Computed values

Crystal; Symmetry; System; Theory; Remark; Result; experiment
BaTa2O6 (barium metatantalate); P4/mmm, No. 123; (100) surface plane; r²SCAN; -; surface energy 0.84 J/m²; -
Ba6V12O35(O2); P1, No. 1; -; r²SCAN; -; bulk modulus 55 GPa; -
Ba26TmO26N; Fm-3m, No. 225; -; r2SCAN0; -; volume 20.7 Å³ per atom; -
Cu4Sc5Zr10N20; C2/m, No. 12; -; r²SCAN; the magnetic order is undecided; magnetic moment 0.02 μB per atom; -
K2GaIO6; Fm-3m, No. 225; -; NEVPT2; -; "energy of Cr³⁺'s ⁴T2 band 1.38 eV; energy of Cr³⁺'s ⁴T1(F) band 2.22 eV"; -
cubic perovskite CsHgF3; -; -; r²SCAN; -; volume 19.3 Å³ per atom; volume = 19.09 Å³/atom (diffraction)
Al2GeTe2; P3m1, No. 156; -; r2SCAN+rVV10; -; volume 29.4 Å³ per atom; -
Ti2ReNi2Ga; P-3m1; -; GGA-PBEsol; -; formation energy -0.50 eV per atom; -
ZnSc3GaAl2O10; P2/m, No. 10; -; r²SCAN; -; "density 4.40 g/cm³; energy above competing phases 41 meV/atom; cohesive energy 6.22 eV/atom"; -
Hf5Nb2C6O2; R-3m, No. 166; -; r²SCAN; -; volume 12.1 Å³ per atom; -
Fe6AlB6; Cmmm, No. 65; -; r²SCAN; -; formation energy -0.28 eV per atom; -
NbSb31O48; P1, No. 1; -; r2SCANh; -; formation energy -1.40 eV per atom; -
Th3Pt4; R-3, No. 148; (3-2-12) surface plane; r²SCAN; -; surface energy 1.31 J/m²; -
β-niobium subcarbide; -; neutral C-site vacancy (V_C); r²SCAN; -; change of the net moment by a vacancy 0.00 μB; -
Mg8SbP3N12; Cm, No. 8; -; r2SCAN+rVV10; -; volume 11.4 Å³ per atom; -
Ta9Hg3N4; P-31m, No. 162; -; r²SCAN; -; formation energy -0.68 eV per atom; -